Simulation summary

r2SCAN+U gives BeV2O4 (P21/c, no. 14) (remark: the crystal is unstable) an exothermicity of the reaction with ice of 0.27 eV per molecule.
linear response in r2SCAN gives Ag3Ga2Al4 (P-3m1, no. 164) (spin-orbit: if heavy) an electron-phonon coupling parameter λ_el-ph of 0.45.
r2SCAN+rVV10 gives Na3BiSe3 (I-43m) a density of 4.08 g/cm^3, an E_hull (compound itself excluded from the hull) of 80 meV atom⁻¹ and an E_coh of 2.95 eV/atom.
DFT-r2SCAN predicts that KNaBa2Mg2Ga2Se8 (P-4) (remark: without LO-TO splitting) has a highest-frequency Γ mode without LO–TO splitting of 324 1/cm.
DFT-r2SCAN gives Be3Ti4N6 (R3m) a cell volume per atom of 8 Å³ per atom.
r2SCAN+rVV10 predicts that the In4C6Te5(0001) surface (P3m1, no. 156) has a surface formation energy of 0.1 J m-2.
DFT-r2SCAN gives the TmPd2Sn(331) surface (Fm-3m, no. 225) a workfunction of 3.4 eV.
DFT-r2SCAN predicts that the ZnGa6SiAs8(311) surface (F-43m, no. 216) has a surface formation energy of 0.9 J m-2.
DFT-HSE06 predicts that CuPt-ordered GaAlAs2 has a theoretical energy gap of 1.7 eV.
r2SCAN+rVV10 predicts that Be2SiC2 (P-4m2, no. 115) has a K_0 of 220 GPa.
DFT-HSE06 predicts that ZrTiIr2As2 (P-4m2) has a cell volume per atom of 18 Å³ per atom.
r2SCAN+U predicts that Co2Ga2GeO8 (C2/m, no. 12) has a rigidity modulus of 96 GPa and a Young's modulus of 243 GPa.
DFT-r2SCAN predicts that Ta2MoTcNi2B4 (Pmm2, no. 25) has a resistivity ρ at 300 K of 49 μΩ cm.
DFT-PBEsol gives MgAl2Zr7N11 (Cm) a formation enthalpy of -1.6 eV/atom.
DFT-r2SCAN gives YMnCo4 (P63mc, no. 186) a magnetic moment of 1.7 Bohr magnetons per atom.
Boltzmann equation in PET-OMat, on a structure that the potential relaxed and DFT didn't gives SrLaCeN3 (P3m1, no. 156) (temperature: 300) a relative coherence contribution to the lattice thermal conductivity at 300 K (BTE, machine-learned potential) of 8.63 %, a four-phonon scattering fraction for heat-carrying phonons at 300 K (BTE, MLIP) of 9.8 %, a phonon mean free path at 50% cumulative lattice thermal conductivity at 300 K (BTE, machine-learning potential) of 9.7 nm, a κ_lat (a axis, 300 K, MLIP-BTE) of 4.62 W/m-K, a bb component of the lattice thermal conductivity tensor at 300 K (BTE with MLIP force constants) of 4.62 W/m-K and a phonon thermal conductivity along the c axis at 300 K from the BTE with an ML potential of 2.78 W/m-K.
DFT-r2SCAN gives Ca3Mg6Ge2Si3 (P63/m, no. 176) a formation enthalpy of -0.4 eV/atom.
r2SCAN+rVV10 gives the (10-1) surface of SiPF7 (P1) a surface formation energy of 0.1 J m-2.
DFT-r2SCAN predicts that Cs7Rb2OTe (Cmcm, no. 63) has a cell volume per atom of 80 Å³ per atom.
r2SCANh gives BiInO3 (Pnma) a low-frequency dielectric constant of 49. As measured, BiInO3 (Pnma) has a static permittivity of 45 (film, impedance analyser).
HSE06, on the structure from r2SCAN gives TiNbVO6 (P21, no. 4) an electronic contribution to the dielectric constant of 5.69.
r2SCAN+rVV10 gives Ag3Cd3Ga11Te20 (R3, no. 146) a K_0 of 29 GPa.
r2SCAN+rVV10 gives TaOBr2 (C2/m, no. 12) a κ_lat along the a axis at 300 K from the phonon Boltzmann equation in r2SCAN of 13.64 W/m-K, a phonon thermal conductivity along b at 300 K from r²SCAN Boltzmann transport calculations of 1.05 W/m-K, a κ_L along c at 300 K (r2SCAN-BTE) of 11.35 W/m-K, a phonon mean free path at 50% cumulative lattice thermal conductivity at 300 K (BTE, r2SCAN) of 39.9 nm, a Tr(κ_L)/3 of the isotopically pure material at 300 K (BTE, r2SCAN functional) of 9.36 W/m-K and a four-phonon scattering fraction for heat-carrying modes at 300 K from the Boltzmann transport equation with r2SCAN of 9.0 %.
DFT-HSE06 predicts that LaBi2Te4I (R3m, no. 160) has a theoretical minimum vertical gap between the valence and conduction bands of 1.44 eV.
Boltzmann transport with scattering in proportion to the density of states (r2SCAN's bands fitted to HSE06's, with spin-orbit coupling) predicts that monoclinic CaGe2O5 has a Seebeck coefficient at 600 K and a hole concentration of 10²¹ cm⁻³ with a scattering rate proportional to the density of states of 163 uV/K.
DFT-r2SCAN predicts that MgWO4 (Cmmm) has a formation enthalpy of -2.5 eV/atom. In the lab, MgWO4 (monoclinic, P2/c) shows a formation enthalpy of -1535 kJ/mol (298 K).
DFT-r2SCAN gives SrAu4Zn (P-6m2) a formation enthalpy of -0.5 eV/atom.
DFT-r2SCAN gives Ca2TiTa2N5 (R3m, no. 160) a formation enthalpy of -1.5 eV/atom.
DFT-r2SCAN gives LiSbTeSe (R3m, no. 160) a theoretical energy gap of 1.0 eV.
Boltzmann equation in r2SCAN, with Zn's mass set to 28 predicts that Zn2SiS2 (Imm2, no. 44) (temperature: 300, grain: 20, mass of: Zn, mass: 28.0) has a r2SCAN Boltzmann-transport lattice thermal conductivity κ_lat at 300 K, averaged over x, y and z, with the mass of one element artificially changed of 17.97 W/m-K, a largest principal value of the r2SCAN BTE lattice thermal conductivity tensor at 300 K with the mass of one element artificially altered of 20.76 W/m-K, a smallest principal component of the lattice thermal conductivity tensor at 300 K from the Boltzmann transport equation with r²SCAN and a modified mass for one element of 15.22 W/m-K, a lattice thermal conductivity anisotropy κ_max/κ_min at 300 K with one element's mass changed (BTE, r2SCAN) of 1.36, a direction-averaged κ_L at 300 K without isotope scattering (r2SCAN phonon BTE, modified atomic mass for one element) of 18.37 W/m-K and an average frequency-normalised phonon broadening at 300 K from Boltzmann transport in r2SCAN with a modified mass for one element of 1.11 %.
PBEsol, with HSE06's band energies predicts that Cs3NdSb2O6 (P-3m1, no. 164) has an electron weighted mobility μ_w (mobility × DOS mass^(3/2)) of 27 cm²/(V s) and a mobility of electrons along the unique axis c of a uniaxial crystal of 1 cm²/(V s).
DFT-r2SCAN gives ZrN (zirconium(III) nitride) (P63/mmc, no. 194) (no spin) a cell volume per atom of 12 Å³ per atom. In experiments on ZrN (Fm-3m), the volume is 11.99 Å³/atom (diffraction).